## fcc Ni(111) slab, d_slab = 18.0 Å
GGA-PBEsol results
remark: doubtful
net spin moment: 0.61 μB/atom

## I6Na2Re (R-3, No. 148), two-dimensional (2D) nanosheet, 1-layer
DFT-LDA results
net spin moment: 0.33 μB/atom

## Cs2MnH3F3 (Fmm2)
revPBE results
net spin moment: 0.33 μB/atom

## CoCuFe2 (Pmmm, No. 47)
GGA-PBE results
net spin moment: 1.58 μB/atom

## Cu, film with its surfaces parallel to the (111) planes, t ≈ 8 Å, outermost Cu atoms replaced with Co
GGA-PBEsol results
net spin moment: 0.80 μB/atom

## FeSb2, film with its surfaces parallel to the (010) planes, t ≈ 10 Å, outermost Sb atoms replaced with P
GGA-PBE results
net spin moment: 0.13 μB/atom

## CoCu3(111) slab (Pm-3m, No. 221), d_slab = 8.2 Å
GGA-PBE results
net spin moment: 0.34 μB/atom

## RuCoPtNi (P4mm), (110) surface, 3.7 Å film
r²SCAN results
remark: doubtful
net spin moment: 1.06 μB/atom

## TiLi (Pm-3m)
GGA-PBE results
net spin moment: 0.35 μB/atom

## CaCu5-type LaNi5 (P6/mmm, No. 191)
r²SCAN results
net spin moment: 0.29 μB/atom

## AlMn3(110) slab (Fm-3m, No. 225), d_slab = 4.0 Å
GGA-PBE results
remark: not the ground state; doubtful: the cells may be in different spin or electronic states, so their differences needn't come from the stated change
net spin moment: 0.73 μB/atom

## VSe (P63/mmc)
r2SCAN+rVV10 results
remark: not the ground state
net spin moment: 1.29 μB/atom

## CoNiPt2(110) slab (Pmmm, No. 47), d_slab = 4.3 Å
GGA-PBE results
net spin moment: 0.87 μB/atom

## CsMnP (P4/nmm, No. 129)
DFT-LDA results
net spin moment: 0.52 μB/atom

## VWO4 (Pc)
WC results
net spin moment: 0.19 μB/atom

## CuNi2O4 (Fd-3m, No. 227)
GGA-PBE results
net spin moment: 0.13 μB/atom

## Fe3Ge (Pm-3m, No. 221)
revPBE results
net spin moment: 1.59 μB/atom
experimental value: saturation moment per atom = 1.65 μB (cubic L1_2 (ε1), 0 K)

## bcc Fe (Im-3m, No. 229)
r²SCAN results
net spin moment: 2.64 μB/atom
experimental value: saturation moment per atom = 2.2 μB (bcc, 0 K)

## L10 GaMn (P4/mmm, No. 123)
DFT-LDA results
net spin moment: 1.14 μB/atom

## Co2MnPd(110) slab (P4mm, No. 99), d_slab = 7.8 Å
revPBE results
net spin moment: 1.94 μB/atom

## NiAs-type CrSb(10-10) slab, d_slab = 6.7 Å
DFT-LDA results
net spin moment: 1.31 μB/atom

## L12 PtNi3 (Pm-3m), (111) surface, 4.2 Å film
DFT-LDA results
net spin moment: 0.62 μB/atom

## FeNi (P-6m2, No. 187)
GGA-PBEsol results
net spin moment: 1.52 μB/atom
experimental value: Fe0.5Ni0.5 (alloy, Fm-3m): saturation moment per atom = 1.65 μB (magnetisation)

## Co (Fm-3m), (001) surface, 13.9 Å film
GGA-PBEsol results
net spin moment: 1.65 μB/atom